Calculated properties

Q: What does vdW-DF give for chalcopyrite MgSnAs2 (I-42d)?
A: The volume is 30 Å³ per atom.

Task: estimate the PBE result for Zr2CN (C2/m, #12) (+2.4% (001) biaxial strain).
Answer: volume 13 Å³ per atom

Q: What does rigid-ion Morse (force field) give for scandium(III) oxide (C2/m, #12) (uniaxial strain ∥ [001]: -1.2%)?
A: The volume is 12 Å³ per atom.
In the lab, unstrained Sc2O3 (Ia-3) shows a volume of 11.92 Å³/atom (diffraction).

Q: What does PET-OMat-S (machine-learned potential) give for Ti2NbTa2C5 (R3m, #160) (4.5 GPa)?
A: The volume is 11 Å³ per atom.

Task: estimate the PET-MAD-S 1.6 (machine-learned potential) result for thenardite (Na2SO4) (Fddd) (+1% uniaxial strain along [100]).
Answer: volume 12 Å³ per atom
In the lab, unstrained Na2SO4 (Fddd) shows a volume of 12.67 Å³/atom (diffraction).

Q: What does PBEsol give for Ir2Ni2SiGe3 (Pm) (at 4 GPa)?
A: The volume is 14 Å³ per atom.

Q: What does LDA give for CuCoAl2 (P4/mmm, #123)?
A: The volume is 12 Å³ per atom.

Task: estimate the PBE result for CdZn2SSe2 (Cm, #8) (uniaxial strain ∥ [100]: -0.5%).
Answer: volume 24 Å³ per atom